Hf2Zn (I4/mmm), Zr substituting for Hf, 1 in 18; DFT-HSE06; electronic DOS in a window of about ±0.4 eV centered on the Fermi energy 0.509 states/eV per atom
HgIn2PbCl4 (C2/m); DFT-HSE06; average volume per atom 32 Å³/atom
La2ZnVO6 (R-3), (11-20) surface, 8.4 Å film; DFT-PBEsol; surface energy per unit area 0.9 J m⁻²
Al$_5$BN$_3$As$_3$ (P3m1, No. 156), substitutional O impurity at the N site (O$_{\mathrm{N}}$) (site 1 of 3), 1 of 12 replaced; DFT-r2SCAN; substitution energy E$_{sub}$ -0.7 eV
MoReSe$_4$ (Cm, No. 8); MACE-MPA-0 (machine-learned potential) (remark: doubtful: it includes the strain energy of another functional's geometry); ΔE$_f$ -0.4 eV/atom
CaPt$_6$B$_2$ (P6/mmm, No. 191), (10-11)-oriented surface, 10.8-Å-thick slab; DFT-HSE06; electron work function 5.0 eV
D019 MoCo3 (P63/mmc), Cu substituting for Mo, 16.7% Cu; DFT-PBEsol; a-axis lattice constant 5.029 Å; cell parameter along the c axis 4.029 Å; mean dopant–neighbour distance over the 12 closest atoms 2.503 Å; volume change per atom -0.428 %
Pb$_4$SnS$_3$Se$_2$ (Imm2, No. 44), (100)-oriented surface, 8.4-Å-thick slab; DFT-PBEsol; EA 3.7 eV
Sc$_3$Pt$_2$Sn$_3$ (P31m, No. 157), neutral native Sc interstitial (Sc$_{\mathrm{i}}$), vs. pure elements, 24 atoms/cell; r²SCAN+SOC (remark: doubtful: it includes the strain energy of another functional's geometry); formation energy E$_f$ 0.9 eV
Au$_4$InGa$_2$ (R-3m, No. 166); MACE-MPA-0 (machine-learned potential); ΔE$_f$ -0.1 eV/atom
CuSiO$_3$ (Pmma, No. 51); r²SCAN+D3(BJ) (remark: not the ground state); a-axis lattice constant 8.597 Å; b-axis length 2.829 Å; cell parameter along the c axis 4.623 Å; vs observed: a = 8.774, b = 2.833, c = 4.636 Å (orthorhombic, CuGeO3 type, powder, standard setting, X-ray diffraction, on the paper's own axes)
BeZnS$_2$ (Pna2$_1$, No. 33), (100)-oriented surface, 15.5-Å-thick slab; r²SCAN+D3(BJ); ionization energy 6.4 eV
Sr$_2$Pt$_3$PdAl$_4$ (P-4m2, No. 115), neutral Pt on the Al site (Pt$_{\mathrm{Al}}$) (site 1 of 3), vs. pure elements, 30 atoms/cell; vdW-DF2 (remark: doubtful: it includes the strain energy of another functional's geometry); formation energy E$_f$ 0.5 eV
YHfP$_2$ (R-3m, No. 166), (11-20)-oriented surface, 5.7-Å-thick slab; r²SCAN+SOC; electron work function 3.8 eV
Mg$_2$InN (P6$_3$/mmc, No. 194), (11-20)-oriented surface, 6.4-Å-thick slab; DFT-r2SCAN (remark: doubtful: the cells may differ in a second way, such as a distortion that only some of them made, so their differences needn't come from the stated change); surface energy per unit area 1.2 J m⁻²
SrMg$_4$Zn (Pmma, No. 51), neutral Sr on the Mg site (Sr$_{\mathrm{Mg}}$) (next to 8 Mg, 2 Sr and 2 Zn), vs. pure elements, 24 atoms/cell; PBEsol+SOC (remark: doubtful: it includes the strain energy of another functional's geometry); formation energy E$_f$ 0.5 eV
VSnS4 (Imma); DFT-HSE06; maximum local spin moment 1.224 μ_B
Ti$_8$Ag$_4$Al$_{19}$Fe (I4/mmm, No. 139); DFT-r2SCAN; electronic DOS in a window of about ±0.4 eV centered on the Fermi energy 0.422 states/eV per atom; DOS spin polarization near E$_F$ -2.77 %; maximum local spin moment 2.652 μ_B
FePt$_2$ (I4$_1$/amd, No. 141), (001)-oriented surface, 23.0-Å-thick slab; DFT-HSE06 (remark: doubtful: the cells may be in different spin or electronic states, so their differences needn't come from the stated change); electron work function 5.0 eV
Sc3ZrO6 (P21/m), Br substituting for O (site 2 of 6), 1 in 24; DFT-HSE06; substitution energy E$_{sub}$ 7.1 eV
ZrNb$_3$C$_2$N$_2$ (P4/mmm, No. 123), (110)-oriented surface, 4.5-Å-thick slab; DFT-PBEsol; surface energy per unit area 1.7 J m⁻²
Sr2CuCrO3S (P4/nmm), (100) surface, 7.7 Å film; DFT-PBEsol; net magnetization 0.4 μB per atom
Mg$_2$SiO$_4$ (Fd-3m, No. 227), substitutional Pt impurity at the Mg site (Pt$_{\mathrm{Mg}}$), 1 of 16 replaced; DFT-HSE06; substitution energy E$_{sub}$ 7.2 eV
Ca$_3$Sn (P6$_3$/mmc, No. 194), (10-11)-oriented surface, 8.2-Å-thick slab; DFT-r2SCAN; electron work function 3.1 eV
ScHfCuGa (F-43m, No. 216), neutral Sc on the Cu site (Sc$_{\mathrm{Cu}}$), simulation box of 32 atoms; DFT-r2SCAN; average outward breathing displacement of the defect's nearest neighbours 0.122 Å; largest host-atom relaxation distance 0.141 Å
In$_5$GaPSb$_5$ (Cm, No. 8), substitutional Cd impurity at the In site (Cd$_{\mathrm{In}}$) (site 1 of 5), 1 of 15 replaced; DFT-HSE06; substitution energy E$_{sub}$ 0.7 eV
RbNa2H3 (Immm), neutral H interstitial, 30-atom cell; DFT-HSE06; calculated largest spacing between adjacent energy levels near the Fermi level 2.493 eV; calculated HOMO-LUMO energy gap ΔE$_{HL}$ 1.151 eV; total spin moment per cell 1 μ_B; maximum local spin moment 0.046 μ_B
Fr2TaSCl5 (I4mm), Br substituting for Cl (site 1 of 2), 1 in 20; DFT-PBEsol; calculated largest spacing between adjacent energy levels near the Fermi level 2.235 eV; calculated HOMO-LUMO energy gap ΔE$_{HL}$ 2.235 eV
ordered Ba$_{0.5}$Ca$_{0.5}$RuO$_4$ (P-1, No. 2); DFT-HSE06; calculated largest spacing between adjacent energy levels near the Fermi level 2.443 eV; calculated HOMO-LUMO energy gap ΔE$_{HL}$ 2.443 eV; maximum local spin moment 0.946 μ_B
V3W2Al (P4/mmm), (101) surface, 11.7 Å film; DFT-PBEsol; electron work function 3.9 eV
MnP-type IrSi (Pnma), (010) surface, 6.5 Å film; DFT-HSE06; electron work function 4.9 eV; vs observed: IrSi (Pnma): work function = 5.08 eV (photoemission in UHV)
YAuGe (Cmc2$_1$, No. 36); DFT-HSE06 (remark: doubtful: the average over energy may be far from the value at the Fermi level itself, and can even change the other way); electronic DOS in a window of about ±0.4 eV centered on the Fermi energy 0.283 states/eV per atom